Sr3Ca3HfO8 (C2/m), +2% uniaxial strain along [001]
functional: DFT (PBEsol)
mean atomic volume: 15.9 A^3/atom

CoSnAl2 (Cmcm)
functional: hybrid DFT (HSE06)
mean atomic volume: 15.7 A^3/atom

InGeTe3 (P-31m, trigonal), under biaxial strain of -0.5% in the (0001) plane
functional: r²SCAN+rVV10
mean atomic volume: 31.8 A^3/atom

TiTe (P-6m2)
functional: OFR2
mean atomic volume: 20.8 A^3/atom
measured: TiTe (P63/mmc): volume 20.34 Å³/atom (diffraction)

V2Pt3 (I4/mmm, tetragonal)
functional: PET-OMAD-S (machine-learned potential)
mean atomic volume: 14.0 A^3/atom

Al2Se3S2 (Cm, monoclinic), -2% [010] uniaxial strain
functional: DFT (r2SCAN)
mean atomic volume: 23.7 A^3/atom

Y5NiTe4 (I4/m, tetragonal)
functional: vdW-DF3-opt2
mean atomic volume: 27.5 A^3/atom

NiCu3Ru5 (Imm2), -0.5% biaxial strain in the (001) plane
functional: DFT (PBEsol)
mean atomic volume: 12.4 A^3/atom

Al2CsAgO4 (P-6m2, hexagonal)
functional: r²SCAN+D4
mean atomic volume: 13.0 A^3/atom

PbGe2Si5 (Pmm2, orthorhombic)
functional: DFT (PBEsol)
mean atomic volume: 22.7 A^3/atom

Ca4Zn2N2BiSb (I4/mmm)
functional: DFT (PBEsol)
mean atomic volume: 19.9 A^3/atom

Pu2Co (P-62m, hexagonal), under biaxial strain of +1.2% in the (0001) plane
functional: DFT (PBEsol)
mean atomic volume: 19.3 A^3/atom

Li5AsO5 (C2/m, monoclinic)
functional: DFT (r2SCAN)
mean atomic volume: 8.6 A^3/atom

Na2Li2ZrS2O2 (C2/m)
functional: hybrid DFT (HSE06)
mean atomic volume: 15.0 A^3/atom

COS (R3m, rhombohedral), pressurized to 3 GPa
functional: rev-vdW-DF2
mean atomic volume: 16.6 A^3/atom

InAl2Ga2N3As2 (Cm, monoclinic)
functional: SevenNet-l3i5 (machine-learned potential)
mean atomic volume: 16.3 A^3/atom